Calculated properties

V2Mn4Al3 (P-3m1)
functional: DFT (r2SCAN)
ΔHf: -0.34 eV/atom

intermetallic YAl2 (I4_1/amd, tetragonal), (1 0 5) facet
functional: DFT (r2SCAN)
work function Φ: 4.15 eV

boron subarsenide (B6As)
functional: hybrid DFT (HSE06)
calculated smallest direct band-gap energy Eg,dir: 3.55 eV
calculated band gap with SOC: 3.40 eV
lab value: band gap 3.37 eV (294 K, photoluminescence); B6As (R-3m): smallest direct gap 3.46 eV (film, room-temperature spectroscopic ellipsometry)

Fe4CoAl2 (R-3m), (11-20) surface
functional: DFT (r2SCAN)
surface energy γ: 2.15 J/m2

PdAuIn2 (Fm-3m)
functional: r2SCAN+rVV10
magnetization M: 0.00 μ_B/atom

Ti3Al5 (Cmmm)
functional: DFT (r2SCAN)
particle elongation (Gibbs–Wulff construction): 1.084
Wulff shape flatness: 1.01
mean surface energy of the equilibrium morphology: 1.62 J/m2
formation energy of a 5 nm nanoparticle: -0.217 eV/atom
sphericity of the Wulff shape: 0.92

intermetallic Ti2V2Ru (I4/mmm, tetragonal)
functional: OFR2
volume per atom: 14.2 A^3/atom

intermetallic YRh5 (P6/mmm, hexagonal), (30-31) facet
functional: DFT (r2SCAN)
work function Φ: 4.30 eV

Zn2TeS (I-42d), neutral S vacancy, S-rich
functional: r2SCAN+rVV10
E_f: 3.97 eV

monoclinic SrBiO3, Co interstitial defect
functional: DFT (r2SCAN)
binding energy (BE) of one additional Co atom: -1.07 eV
volume change on inserting one Co atom: 30.7 Å3
total magnetic moment of the cell with one extra Co atom relative to the pristine cell: 3 μB

AgCu2SbTe4 (I-42m, tetragonal), (1 1 1) facet
functional: r2SCAN+rVV10
surface energy γ: 0.43 J/m2

intermetallic FeAl6 (Cmcm, orthorhombic)
functional: DFT (r2SCAN)
specific surface energy of the easiest face in its most favourable termination: 1.14 J/m2

cubic Laves phase HoRh2, (1 0 0) facet
functional: DFT (r2SCAN)
work function Φ: 3.69 eV

titanium vanadium carbide TiV5C6 (C2/m, monoclinic), (1 0 -1) facet
functional: DFT (r2SCAN)
surface energy γ: 1.43 J/m2

intermetallic SrZnBi2 (I4/mmm, tetragonal), neutral Bi vacancy defect
functional: r2SCAN+rVV10
vacancy-induced change in total magnetic moment: 0.00 μB

barium zinc oxide BaZn2O3 (Cmc2_1, orthorhombic)
functional: DFT (r2SCAN)
calculated bandgap energy: 2.32 eV

intermetallic Nb2PdAl3 (P6_3/mmc, hexagonal), (10-10) facet
functional: DFT (r2SCAN)
work function Φ: 4.07 eV

pyrochlore Er2Hf2O7
functional: a fit to the RPA's screening (on r2SCAN's bands)
range-separation parameter: 1.43 Å⁻¹

Ag2Al2Te3Se (C2, monoclinic), element: Al
functional: r2SCAN, with a core hole
mean Al 2p3/2 BE (with core hole): 73.52 eV
maximum Al 2p3/2 BE difference between sites: 0.00 eV

samarium hafnium fluoride SmHfF7 (P2_1/c, monoclinic)
functional: DFT (r2SCAN)
ΔHf: -4.25 eV/atom

Tb3PSe2 (Immm, orthorhombic), (0 1 0) facet
functional: DFT (r2SCAN)
molecular N2 adsorption energy (DFT, r2SCAN): -0.44 eV

intermetallic Fe2Co5 (C2/m, monoclinic), dilute Si dopant
functional: DFT (r2SCAN)
enthalpy of solution of Si: -0.89 eV
silicon solution energy E_sol at saturation: 0.33 eV
relaxation volume of the Si solute: -1.5 Å3

Cr5Si (Cmmm), (131) surface
functional: DFT (r2SCAN)
work function Φ: 4.74 eV

KYSiS4 (P2_1, monoclinic), (0 1 2) facet
functional: DFT (r2SCAN)
surface energy γ: 0.29 J/m2

hafnium zirconium oxide HfZrO (P2_1/c, monoclinic), (0 1 1) facet
functional: DFT (r2SCAN)
remark: on (011), next to Hf and Zr
r2SCAN energy of NH3 fragments coadsorbed on neighboring sites: -2.75 eV

Zn16Ge15SiO48 (R3, rhombohedral)
functional: r2SCANh
calculated bandgap energy: 4.34 eV

holmium copper germanide HoCuGe (P6_3mc, hexagonal), (10-12) facet
functional: DFT (r2SCAN)
surface energy γ: 1.37 J/m2

Cr2GaC (P63/mmc)
functional: DFT (r2SCAN)
surface formation energy of the most favourable termination of the easiest face at the C-rich extreme: 1.87 J/m2
WF of the most easily formed facet in its most stable termination at the carbon-rich chemical potential limit: 4.50 eV

intermetallic Lu2FeAl3 (R-3m, rhombohedral), (02-21) facet
functional: DFT (r2SCAN)
surface energy γ: 1.54 J/m2

MgZn23Ga24O24N24 (Cm, monoclinic)
functional: DFT (r2SCAN)
volume per atom: 11.7 A^3/atom

LaPtAl3 (I4mm), (112) surface
functional: DFT (r2SCAN)
surface energy γ: 1.29 J/m2

Cu2In2SeS3 (C2), V on In's site
functional: the study of a defect (r2SCAN, against HSE06's band edges)
ΔHf of the defect at EF = E_VBM + Eg/2 in its most favorable growth limit: 0.64 eV
E_form (lowest-energy defect site, midgap EF, growth conditions favouring the defect): 0.64 eV